Calculated properties

r2SCAN+D3(BJ)-ATM run on monoclinic C7H8Cl2O4 in C2, at 4 GPa finished: mean atomic volume = 9.3 A^3/atom; vs experimental value: C7H8Cl2O4 (C2) at ambient pressure: volume 11.42 Å³/atom (100 K, diffraction)